r2SCAN predicts that InAlAsSb (R3m) (remark: without LO-TO splitting) has a highest Γ-point phonon frequency of 331 cm⁻¹.
vdW-DF3-opt1 gives Mg3BN3 (P4/mmm) (+2% uniaxial strain along [001], other dimensions held) a strain energy E$_s$ of 3.095 meV/atom and a uniaxial stress (+ tensile, − compressive) of 5.151 GPa.
evGW0@r²SCAN gives carborundum (SiC) (Imm2) (5 GPa) a theoretical band-gap energy of 1.32 eV. Experimentally, SiC (3C) at ambient pressure has a band gap of 2.3 eV (indirect; same value listed for 0 K and room temperature).
HSE06 gives MgZr$_2$N (R$\bar{3}$m) a theoretical band-gap energy of 0.00 eV.
BEEF-vdW gives Sc$_6$SbAs$_2$Se$_3$ (C2/m) an average volume per atom of 21.6 Å³ per atom.
MACE-MPA-0 (machine-learned potential) gives LuCuO$_2$ (R$\bar{3}$m) (remark: without LO-TO splitting) a highest Γ-point phonon frequency of 624 cm⁻¹.
HSE12 predicts that Pt2Sn (I4/mmm) has a DOS near E$_F$ (about ±0.2 eV) of 0.271 states/eV per atom and a Fermi-surface average of v$_F$ of 13.06 10⁵ m/s.
SevenNet-l3i5 (machine-learned potential) gives PrTeF (P4/nmm) a frequency of the lowest Γ-point optical mode (negative values denote imaginary frequencies) of 65.64 cm⁻¹.
PBEsol gives Cs2HgSiSe4 (I-42m) (remark: without LO-TO splitting) a highest Γ-point phonon frequency of 392 cm⁻¹.
PBEsol predicts that NbVN2 (P-6) has an a of 4.908 Å, a unit cell dimension c of 5.494 Å, a crystallographic density D$_x$ of 7.471 g/cm3 and an average distance from each atom to its closest neighbor of 2.109 Å.
PBEsol predicts that Ag2SrGeCl6 (R3) has an average volume per atom of 25.4 Å³ per atom.
PBEsol gives WRu$_5$ (P$\bar{6}$2m) a frequency of the lowest Γ-point optical mode (negative values denote imaginary frequencies) of 143.5 cm⁻¹.
MS2 gives ScGa3Al2 (P-3m1) a DOS near E$_F$ (about ±0.2 eV) of 0.242 states/eV per atom.
HSE06 predicts that Fr2Rb4I5Br (C2/m) (remark: doubtful: it includes the strain energy of another functional's geometry) has an alloy formation enthalpy from the P$\bar{3}$m1 parent compounds FrRb$_2$Br$_3$ and FrRb$_2$I$_3$ of 4.439 meV/atom.
PBEsol gives KLaSe$_2$ (P6$_3$/mmc) a formation energy of -1.79 eV atom⁻¹.
HSE06 predicts that CN (Pnnm) (-4.5% (010) biaxial strain) has an a of 3.736 Å, a length of lattice vector b of 5.410 Å, a unit cell dimension c of 2.251 Å, a crystallographic density D$_x$ of 3.799 g/cm3, an average distance from each atom to its closest neighbor of 1.380 Å and a shortest C–X distance (X in the first shell) of 1.380 Å. Measurements on CN (Pnnm) find a = 3.935 Å (single crystal, synchrotron single-crystal XRD, on the paper's own axes).